Calculated properties

With PBEsol, we obtain for RhPd8 (I4/mmm) (+0.75% biaxial strain in the (001) plane) a density of states within about 0.2 eV of the Fermi level of 2.162 states/eV per atom, an energy relative to the unstrained cell of 0.793 meV/atom and a mean in-plane stress, positive in tension of 1.289 GPa.

Calculations on Ca2MnO3 (calcium manganese oxide) (Immm) (under uniaxial strain of +3.6% in the [010] direction, other dimensions fixed) with r²SCAN yield a calculated band gap of 2.62 eV.

With PBEsol, we obtain for Mn7Ni3 (C2/m) (remark: not the ground state; doubtful) a density of 8.822 g/cm³, a mean distance to the nearest neighbour of 2.447 Å, a lattice constant a of 12.56 Å, a lattice constant b of 3.476 Å, a lattice constant c of 4.925 Å and a β of the conventional cell of 101.1 °.

Calculations on the Mn-Pd-Ag-Au compound Mn2Pd3Ag4Au2 (C2/m) (ferromagnetically ordered) with HSE06 yield a density of states within about 0.4 eV of the Fermi level of 0.273 states/eV per atom, a spin polarisation near the Fermi level of -10.77 % and a largest spin moment on one atom of 4.583 μB.

With PBEsol, we obtain for Sc2MoS (scandium molybdenum sulfide) (R-3m) (remark: doubtful: the cell is unstable against strain in DFT) an elastic constant C11 of 137.9 GPa, an elastic constant C12 of 98.13 GPa, an elastic constant C13 of 83.20 GPa, an elastic constant C33 of 166.1 GPa and an elastic constant C44 of -7.77 GPa.

With HSE12s, we obtain for S (P-1) (pressure: 1 GPa) a calculated smallest direct gap of 3.229 eV.

With PET-MAD-S 1.6 (machine-learned potential), we obtain for WPd7 (I4/mmm) a bulk modulus of 192 GPa.

With HSE06, we obtain for Cu2CdSnSe4 (copper cadmium tin selenide) (Pmm2) (remark: doubtful: it includes the strain energy of another functional's geometry) a formation energy of -0.46 eV/atom.

With r2SCAN-L, we obtain for CFN (Pmmn) a hole mass (harmonic mean over directions) of 2.664 m_e.

With HSE06, we obtain for MnAl2 (P4/mmm) (remark: doubtful: it includes the strain energy of another functional's geometry) a formation energy of 0.11 eV/atom.

Calculations on PtAg15 (P-6m2) with r²SCAN yield a formation energy of 0.00 eV/atom.

Calculations on ZnSnP14 (zinc tin phosphide) (Pnma) with r²SCAN yield a volume of 21.2 Å³/atom.

With PET-OMAD-S (machine-learned potential), we obtain for MgS (P63mc) (started as P63mc) a volume of 22.5 Å³/atom. When MgS (Fm-3m) is measured, the volume is 17.61 Å³/atom (diffraction).

With HSE06, we obtain for SrVO2H (P4/mmm) a calculated band gap of 2.23 eV.

Calculations on Ta2MoO6 (tantalum molybdenum oxide) (P-31m) with r2SCAN+SOC yield a density of states within about 0.2 eV of the Fermi level of 0.439 states/eV per atom, a largest spin moment on one atom of 2.546 μB and a largest orbital moment on one atom, in size of 0.063 μB.

With PBEsol, we obtain for the Mn-Fe-Pd-Ni compound MnFe8Pd2Ni (Pmm2) (ε_[001] = +1.2%, uniaxial) (remark: doubtful) a lattice constant a of 3.541 Å, a lattice constant b of 3.616 Å, a lattice constant c of 10.92 Å, a density of 9.183 g/cm³, a mean distance to the nearest neighbour of 2.487 Å and a shortest distance from Pd to its first shell of neighbours of 2.531 Å.